At the HSE06 level, Si_Zn in ZnGeO3 ilmenite (1/8 substitution) shows a substitution energy of 2.62 eV.
According to HISS, the (100) surface of RbAgO2 (C2/c) (6.5 Å film) (remark: doubtful: it includes the strain energy of another functional's geometry) has a surface energy of 0.26 J/m².
At the r²SCAN+rVV10 level, hexagonal FeMn (P-6m2, #187) shows a density of states within about 0.4 eV of the Fermi level of 1.109 states/eV per atom.
According to LDA, tetragonal Au2RbCsS4 (P4/m, #83) has a shear modulus (Hill average) of 15.71 GPa, a Young's modulus (Hill average) of 40.82 GPa, a highest zone-centre vibration of the computed cell of 330.2 cm⁻¹, a Poisson's ratio (Hill average) of 0.299, a longitudinal speed of sound in a polycrystal of 3.019 km/s and a transverse speed of sound in a polycrystal of 1.615 km/s.
According to r²SCAN, a neutral Y vacancy in Y2Ni4ZnAs3 (P-4m2) (30-atom cell) has a density of states within about 0.4 eV of the Fermi level of 0.570 states/eV per atom.
According to PBEsol, Al substituting for Si (next to 2 Hf, 2 Mo and 2 Pt) in HfMoPt4Si6 (Pm) (1 in 12) has a density of states within about 0.4 eV of the Fermi level of 0.317 states/eV per atom.
At the r²SCAN+SOC level, Cd substituting for Ag in AgInSe2 (R-3m) (1 in 7) (remark: doubtful: it includes the strain energy of another functional's geometry) shows a substitution energy of -0.97 eV.
According to r²SCAN, Sn_Cd in chalcopyrite CdSiP2 (1/8 substitution) has a lattice constant a of 5.763 Å, a lattice constant c of 10.35 Å, a mean distance from the doped site to its 4 nearest neighbours of 2.686 Å and a change in volume per atom of 1.130 %.
At the PBEsol level, Zn_Ag (next to 2 Ag, 6 Ca and 1 Sr) in orthorhombic Ag4Ca3Sr (Pmm2, #25) (1/16 substitution) shows a density of states within about 0.4 eV of the Fermi level of 0.569 states/eV per atom.
At the PBEsol level, Pd_Ni (next to 4 Fe, 2 Ni and 6 Pt) in orthorhombic Ni4Pt3Co2Fe3 (Pmm2, #25) (1/16 substitution) shows a density of states within about 0.4 eV of the Fermi level of 0.827 states/eV per atom, a spin polarisation near the Fermi level of -45.33 %, a net spin moment of the cell of 62.54 μB and a largest spin moment on one atom of 3.034 μB.
At the MACE-MPA-0+D3(BJ) (machine-learned potential) level, Mg2Sn2GeO8 (C2) shows a volume of 11.9 Å³ per atom.
According to TASK, V_Ag^{×} in cubic TiInAg3Se4 (P-43m, #215) (36-site supercell) has a calculated widest gap near the Fermi level of 1.904 eV and a calculated gap between filled and empty levels of 0.000 eV.
At the HSE12s level, the rhombohedral AlZn2Ba (11-20) surface (R-3m, #166) (thickness t = 8.8 Å) shows a calculated band gap of 0.00 eV.
At the r²SCAN level, monoclinic Zn3CuPt (C2/c, #15) shows a formation energy of -0.33 eV per atom.
At the PBEsol level, Lu_Hf in rhombohedral SnHfMg2O6 (R3, #146) (1/4 substitution) shows a net spin moment of the cell of 1 μB and a largest spin moment on one atom of 0.092 μB.
At the r²SCAN level, orthorhombic Ba2HgAsBi (Cmc21, #36) shows a volume of 36.1 Å³ per atom.
At the PBEsol level, the monoclinic InAg4Au (100) surface (C2/m, #12) (thickness t = 8.7 Å) shows a density of states within about 0.2 eV of the Fermi level of 0.284 states/eV per atom.
At the HISS level, trigonal ScY3C2Se2 (P3m1, #156) shows a calculated smallest direct gap of 1.435 eV.
At the PBEsol level, the hexagonal Al6Zn3La2 (10-10) surface (P-62m, #189) (thickness t = 6.7 Å) shows a surface energy of 1.31 J/m².
At the r²SCAN+SOC level, the hexagonal RhTiAs (10-10) surface (P-62m, #189) (thickness t = 16.7 Å) shows a density of states within about 0.2 eV of the Fermi level of 0.667 states/eV per atom.
At the PET-OMat-S (machine-learned potential) level, monoclinic TaHfSb2 (P21, #4) shows a formation energy of -0.25 eV per atom.
According to HSE06, the monoclinic Bi2KRbO4 (100) surface (C2, #5) (thickness t = 13.1 Å) has a calculated band gap of 3.10 eV.
According to rigid-ion Morse (force field), trigonal Mg2GeO4 (P-3m1, #164) has a bulk modulus of 108 GPa. As measured, Mg2GeO4 (Pnma) has a bulk modulus of 124.6 GPa (powder, synchrotron XRD in a diamond-anvil cell).
According to HSE06, Ca_Sr in hexagonal AgSrP (P63/mmc, #194) (1/18 substitution) has a calculated widest gap near the Fermi level of 0.982 eV and a calculated gap between filled and empty levels of 0.982 eV.